Computed values

1. SrAuZn2Ga in Imm2: HSE12+SOC density of states within about 0.2 eV of the Fermi level 0.392 states/eV per atom
2. monoclinic ZnN2F2 in C2/m: HSE06+D3(BJ) bulk modulus 24 GPa
3. Cs2Mg2Si2O7 in P-31m: DFT-PBEsol (remark: without LO-TO splitting) top optical phonon 845 cm-1
4. Si2Te3S in C2: PET-OMAD-S (machine-learned potential) (remark: doubtful: it relaxed to a cell whose proportions differ from the given one's by over 8%) elastic Debye temperature 176.5 K
5. cubic TiIrZnAl in F-43m: MS0 energy of formation -0.73 eV/atom
6. HfTi2S6 in P-31m: DFT-r2SCAN calculated smallest direct gap 0.984 eV
7. TiGeO4 in I-4m2, -2% biaxial strain in the (001) plane: SCAN+rVV10 volume 10.8 Å³/atom
8. monoclinic Ti2WAl3 in P2/m: DFT-HSE06 calculated band gap 0.00 eV
9. hexagonal RbY2InS4 in P-6m2, -1% biaxial strain in the (11-20) plane: DFT-HSE06 calculated smallest direct gap 3.044 eV
10. TiAu4 in I4/mmm: DFT-HSE06 (remark: doubtful: it relaxed to a cell whose proportions differ from the given one's by over 8%) volume 18.5 Å³/atom
11. monoclinic Sr3Tl2As4 in C2/m: DFT-HSE06 density of states within about 0.2 eV of the Fermi level 0.067 states/eV per atom
12. rhombohedral Cd2Zn2S3Se in R3m: DFT (LDA) volume 22.3 Å³/atom
13. orthorhombic AgCuO2 in Pmmm: DFT-r2SCAN volume 12.8 Å³/atom; vs experiment: AgCuO2 (R-3m): volume 12.39 Å³/atom (diffraction)
14. rhombohedral In4GaAsSb4 in R3m: optB86b-vdW (remark: doubtful: it includes the strain energy of another functional's geometry) energy of formation -0.07 eV/atom
15. rhombohedral SnGe3SSe3 in R3m: DFT-PBEsol volume 22.2 Å³/atom
16. BaLaZn2Ga2 in P-3m1: LAK energy of formation -0.53 eV/atom